Computed values

rhombohedral Mg2PtGaO6 [R3, no. 146] by OFR2 -> electronic density of states near the Fermi level (within about 0.4 eV) 0.442 states/eV per atom
orthorhombic TiNbZnSn [Pmmm, no. 47], V_Sn× defect, calculated in a cell of 32 atoms by HSE06 -> electronic density of states near the Fermi level (within about 0.4 eV) 0.428 states/eV per atom
cubic Co2GeO4 [Fd-3m, no. 227] by PBEsol -> electronic density of states near the Fermi level (within about 0.4 eV) 0.621 states/eV per atom, spin polarisation in the vicinity of the Fermi level -98.99 %, highest spin magnetic moment among all atomic sites 2.517 μB [lab value: ordered moment 3 μB (for Co, roughly)]
rhombohedral Nb3Mo3SnGe [R3, no. 146] by HSE06 -> electronic density of states near the Fermi level (within about 0.4 eV) 0.325 states/eV per atom